C3H9Br2IS in C2/c by PBEsol0 => theoretical band gap Eg 4.08 eV
Pt4Ni3PdAu4Ga4 in I4mm by r²SCAN => theoretical band gap Eg 0.00 eV
In2 O6 Pb1 Zr1 in R3 by HSE06 => theoretical band gap Eg 3.60 eV
Ge1 Si1 in P-6m2, +1.5% equibiaxial strain in (10-10), other strain components zero by r²SCAN => theoretical band gap Eg 0.53 eV; vs measured: Si0.5Ge0.5 (alloy, amorphous): optical gap = 1.43 eV (film, hydrogenated a-Si,Ge:H, about 50 at.% Ge, magnetron sputtered, Tauc plot)
MgCdHg2Se4 in P3m1, -1% biaxial strain in the (0001) plane by HSE06 => theoretical band gap Eg 0.57 eV
Au1 Br4 Cl2 Cu1 Rb2 in I4/mmm, under 0.5 GPa by evGW0@PBEsol => theoretical band gap Eg 1.04 eV
In2GaSb3 in C2/m, Immm order by HSE12s => theoretical band gap Eg 0.00 eV
Ca2 In4 O9 Sr1 in R32 by GW (G0W0@PBE) => theoretical band gap Eg 2.86 eV
C2 I1 K1 N2 in C2/m by PBEsol+D3 => theoretical band gap Eg 4.36 eV
PbF4 in C2/c by rVV10 => theoretical band gap Eg 0.74 eV
double perovskite Ba2YSbO6, +6.75% shear deformation between [110] and [001] by r2SCAN0 => theoretical band gap Eg 6.92 eV
O3 Sc1 Ti1 in Pmn21 by GW (G0W0@r2SCAN) => theoretical band gap Eg 0.57 eV
Cd3 Mg1 Se1 Te3 in Amm2 by r²SCAN => theoretical band gap Eg 1.18 eV
C5 Si2 Ti2 W1 in P3m1 by WC => theoretical band gap Eg 0.00 eV
C1 Se2 in Pa-3, under 1 GPa by HSE06 => theoretical band gap Eg 2.95 eV
Ba2 Ir1 O4 in I4/mmm, +1% isotropic strain within the (001) plane by HSE06 => theoretical band gap Eg 0.00 eV; vs measured: Ba2 Ir1 O4 (I4/mmm): band gap = 0.11 eV (film, 295 K, optical absorption edge)